yttrium scandate (YScO<sub>3</sub>) (#155) by DFT (LDA) => volume 12.5 Å³/atom
Ga<sub>4</sub>ISe<sub>2</sub>S (#8) by PET-MAD-S 1.6 (machine-learned potential) => volume 27.2 Å³/atom
Pb2SnTiO6 (Amm2), +0.5% biaxial strain in the (001) plane by WC => volume 13.3 Å³/atom
cobalt aluminide (CoAl) (#166), +0.75% uniaxial strain along [11-20] by DFT-PBEsol => volume 12.0 Å³/atom
Ag<sub>2</sub>LiScCl<sub>6</sub> (#225), at 6 GPa by DFT-PBE => volume 20.7 Å³/atom
rutile-type ruthenium dioxide by PW91 => volume 10.7 Å³/atom [experiment: volume = 10.45 Å³/atom (diffraction)]
Hf<sub>3</sub>SnO<sub>8</sub> (#25) by PET-MAD-S 1.6 (machine-learned potential) => volume 11.2 Å³/atom
CrGa<sub>2</sub>B<sub>2</sub> (#44) by PET-OMat-S (machine-learned potential) => volume 11.7 Å³/atom
AlBNP (#156), +1% biaxial strain in the (0001) plane by PET-OMat-S (machine-learned potential) => volume 11.8 Å³/atom
1T-hafnium disulfide, -2% uniaxial strain along [1-100] by PBE+D3(BJ) => volume 21.2 Å³/atom
zinc selenide (ZnSe), +2% uniaxial strain along [111] by RPBE => volume 24.8 Å³/atom [experiment: unstrained ZnSe (F-43m): volume = 22.76 Å³/atom (diffraction)]
bcc antimony by DFT-PBEsol => volume 25.9 Å³/atom [experiment: Sb (R-3m): volume = 30.14 Å³/atom (diffraction)]
Re2Se3Te (P3m1), at 4 GPa by rev-vdW-DF2 => volume 19.6 Å³/atom
ordered Hf<sub>0.4</sub>Ti<sub>0.6</sub>N (#166), -1.5% uniaxial strain along [0001] by DFT-PBE => volume 10.4 Å³/atom
ordered Hf<sub>0.5</sub>Ti<sub>0.5</sub>O<sub>2</sub> (#7) by MACE-MPA-0+D3(BJ) (machine-learned potential) => volume 10.9 Å³/atom
ordered Sn<sub>0.4</sub>Ge<sub>0.2</sub>Si<sub>0.4</sub> (#160), +1% biaxial strain in the (0001) plane by DFT-PBEsol => volume 26.5 Å³/atom